monoclinic Mg3ZnO4 (C2/m)
functional: PBEsol
cell length a: 9.904 Å
lattice constant b: 2.991 Å
c lattice constant: 5.174 Å

trigonal selenium (P3121), Sb substitutional (Sb_{Se}), 11.1% Sb doping
functional: PBE+D3(BJ)
cell length a: 4.055 Å
c lattice constant: 5.158 Å
avg. dopant–NN distance (2 neighbors): 2.669 Å
change in average atomic volume: -0.075 %

zinc-blende indium antimonide (F-43m), substitutional Hg on the In site (Hg_{In}), 12.5% Hg doping
functional: PBEsol
cell length a: 6.502 Å
avg. dopant–NN distance (4 neighbors): 2.769 Å
change in average atomic volume: -0.896 %

L12 Ag3In (Pm-3m)
functional: LDA
cell length a: 4.085 Å
experimental value: a = 4.144 Å (diffraction)

monoclinic In2Al2N3P (Cm)
functional: PBEsol
cell length a: 12.70 Å
lattice constant b: 3.501 Å
c lattice constant: 6.018 Å

orthorhombic W3GeSi5 (Imm2), substitutional Ga on the Si site (Ga_{Si}) (next to 5 Si and 5 W), 1/15 substitution
functional: PBE
cell length a: 3.252 Å
lattice constant b: 9.756 Å
c lattice constant: 7.978 Å
avg. dopant–NN distance (10 neighbors): 2.672 Å
change in average atomic volume: 0.704 %

hexagonal germanium telluride (P63/mmc)
functional: PBEsol
cell length a: 4.089 Å
c lattice constant: 7.189 Å
calculated density: 6.387 g/cc
average nearest-neighbour interatomic distance: 2.967 Å
minimum distance between any two atoms: 2.967 Å
experimental value: GeTe (R3m): density 6.14 g/cm³

trigonal Sn2S3Se (P3m1), substitutional Bi on the Se site (Bi_{Se}), 1/4 substitution
functional: PBE+D3(BJ)
cell length a: 3.686 Å
c lattice constant: 12.02 Å
avg. dopant–NN distance (3 neighbors): 3.067 Å
change in average atomic volume: 1.190 %

orthorhombic calcium fluoride (Pnma), substitutional Bi on the Ca site (Bi_{Ca}), 1/8 substitution
functional: PBE
cell length a: 6.161 Å
lattice constant b: 3.786 Å
c lattice constant: 7.092 Å
avg. dopant–NN distance (7 neighbors): 2.570 Å
change in average atomic volume: 6.448 %

NaCl-type lanthanum nitride
functional: PBE
cell length a: 5.305 Å
calculated density: 6.802 g/cc
average nearest-neighbour interatomic distance: 2.653 Å
average bond length from La to its 6 closest atoms: 2.653 Å
experimental value: a = 5.3 Å (NaCl type), density 6.73 g/cm³ (cubic, 298 K)

TiW5 (Cmmm)
functional: PBE
cell length a: 3.176 Å
lattice constant b: 13.48 Å
c lattice constant: 4.498 Å
calculated density: 16.67 g/cc
average nearest-neighbour interatomic distance: 2.723 Å
minimum distance between any two atoms: 2.697 Å

hexagonal BaTl2 (P63/mmc)
functional: PBEsol
cell length a: 5.244 Å
c lattice constant: 8.292 Å
calculated density: 9.185 g/cc
average nearest-neighbour interatomic distance: 3.236 Å
minimum distance between any two atoms: 3.118 Å

orthorhombic CrMnO4 (Cmmm)
functional: PBEsol
cell length a: 6.206 Å
lattice constant b: 6.212 Å
c lattice constant: 2.852 Å

hexagonal IrPtAu2 (P-6m2)
functional: LDA
cell length a: 2.744 Å
c lattice constant: 9.487 Å
calculated density: 20.96 g/cc
average nearest-neighbour interatomic distance: 2.744 Å
minimum distance between any two atoms: 2.744 Å

tetragonal Pb2NbTiO6 (P4/mmm), substitutional Bi on the Ti site (Bi_{Ti}), 1/4 substitution
functional: LDA
cell length a: 4.015 Å
c lattice constant: 8.035 Å
avg. dopant–NN distance (6 neighbors): 2.204 Å
change in average atomic volume: 5.230 %

cubic Cs3OBr (Pm-3m)
functional: PBE
cell length a: 5.889 Å
calculated density: 4.022 g/cc
average nearest-neighbour interatomic distance: 3.188 Å
average bond length from Cs to its 2 closest atoms: 2.944 Å